1. GaN, +2% uniaxial strain along [1-100]: PBEsol volume 11.5 Å³/atom; vs lab value: unstrained GaN (P63mc): volume = 11.52 Å³/atom (diffraction)